## CoGe2 (I4/mcm)
BLYP results
computed band gap: 0.0 eV
observed: CoGe2 (phase not stated): band gap = 0 eV (metallic, no gap)

## cubic ZnSnF6 (zinc hexafluorostannate) (Fm-3m)
HSE06 results
computed band gap: 5.9 eV

## tetragonal Ag4O3 (I41/amd)
HISS results
computed band gap: 0.0 eV

## tetragonal V2Cr3 (I4/mmm), -0.5% isotropic strain within the (110) plane
r²SCAN+rVV10 results
computed band gap: 0.0 eV

## orthorhombic ordered Mo0.5W0.5Ge2 (Cmmm), at 9 gigapascals
HSE06 results
computed band gap: 0.0 eV

## tetragonal MgPt2Si (I4/mmm)
HSE06 results
computed band gap: 0.0 eV

## Cs2Na2STe (P4mm)
DD-RSH-CAM results
computed band gap: 3.6 eV

## tetragonal ordered Ga0.4Al0.6P (I-4m2), keeping the Ga2Al3As5 lattice
r²SCAN results
computed band gap: 1.9 eV

## tetragonal In2GaSb3 (I-4m2)
HSEsol results
computed band gap: 0.2 eV

## orthorhombic SO2 (sulfur(IV) oxide) (Aea2), at 2 gigapascals
HSE06+D3 results
computed band gap: 4.1 eV

## monoclinic Pb2Nb2O7 (C2/m), keeping the Sn2Nb2O7 lattice
HSE06 results
computed band gap: 3.7 eV

## 2H-gallium(II) sulfide, +2% axial strain in the [11-20] direction
rVV10 results
computed band gap: 0.9 eV
observed: unstrained GaS (P63/mmc): band gap = 2.5 eV

## tetragonal CsK4CuO2Se (P4/mmm), -1.5% axial strain in the [001] direction
HISS results
computed band gap: 3.1 eV

## Ta2WMoC2 (Pm)
PBEsol+DMFT results
computed band gap: 0.0 eV

## trigonal SrHfV2O8 (P-3m1)
PBEsol results
computed band gap: 3.1 eV

## KNaTeBr6 (P312)
rMS-RPBEl results
computed band gap: 2.9 eV

## triclinic CsRb2GaF6 (P-1)
HSE06 results
computed band gap: 8.0 eV

## tetragonal Sn4PbGeSi2 (I-4)
HSE06 results
computed band gap: 0.0 eV

## trigonal CsGeSbI6 (P312), at 4 gigapascals
HSE06 results
computed band gap: 2.6 eV

## orthorhombic ordered Si0.5Ge0.5 (Imm2)
HSE06 results
computed band gap: 0.5 eV
observed: Si0.5Ge0.5 (alloy, amorphous): optical gap = 1.43 eV (film, hydrogenated a-Si,Ge:H, about 50 at.% Ge, magnetron sputtered, Tauc plot)

## NaGeP (P3m1)
PBEsol results
computed band gap: 0.6 eV

## orthorhombic ordered BaS0.2Se0.8 (Immm)
OFR2 results
computed band gap: 2.1 eV

## tetragonal Zn2YSi2 (P4/mmm)
HSE12 results
computed band gap: 0.0 eV

## TaAgCu4 (F-43m)
HISS results
computed band gap: 0.0 eV

## HgMg3Te3Se (R3m)
MS0 results
computed band gap: 1.5 eV

## shcherbinaite (vanadia), [010] axis strained by +4.5%, remaining dimensions unchanged
PBE0 results
remark: doubtful: it relaxed to a cell whose proportions differ from the given one's by over 8%
computed band gap: 4.5 eV
observed: unstrained V2O5 (orthorhombic layered (Pmmn)): optical gap = 2.38 eV (optical reflectance)

## tetragonal InO (indium monoxide) (I4/mmm)
TASK results
computed band gap: 1.8 eV

## trigonal BaTiNb2O8 (P-3m1), [11-20] axis strained by +3%, remaining dimensions unchanged
HSE06 results
computed band gap: 4.5 eV

## monoclinic WF3 (tungsten trifluoride) (C2/m), +2.4% biaxial strain in (001), no Poisson relaxation
HISS results
computed band gap: 1.3 eV

## orthorhombic LiAgTe (Cmme)
DSH results
computed band gap: 3.1 eV

## hexagonal BP (boron phosphide) (P63/mmc), at 2 gigapascals
HSE12s results
computed band gap: 0.0 eV
observed: BP (zincblende, F-43m) at ambient pressure: band gap = 2.1 eV (300 K)

## monoclinic Pb4O2SBr2 (C2/m)
MS-PBEl results
computed band gap: 1.9 eV